DFT results

orthorhombic BN in Imm2 was studied in a learned potential, quasi-harmonic to first order, on a structure that the potential relaxed and DFT didn't, where its orientationally averaged coefficient of linear thermal expansion α at 300 K from a machine-learned interatomic potential equals -0.6 ppm/°C, its mean linear thermal expansion coefficient from 300 to 1000 K predicted by a machine-learning potential equals 1.0 ppm/°C, its average Grüneisen parameter at 300 K from a machine-learning potential equals -0.15, its αV KT (300 K, ML potential) equals -0.22 MPa/K, its axial thermal expansivity along a at T = 300 K using a machine-learned force field equals -2.4 ppm/°C and its linear thermal expansivity parallel to b at T = 300 K (machine-learned force field) equals -1.5 ppm/°C. Experiment gives BN (P63/mmc) a linear thermal expansion coefficient of -2.75 10⁻⁶/K (in the basal plane, 300 K, handbook value). Experiment gives BN (graphite-like, P63/mmc) a linear thermal expansion coefficient of 7.51 10⁻⁶/K (ceramic, 294 to 1255 K, hot-pressed, parallel to pressing direction).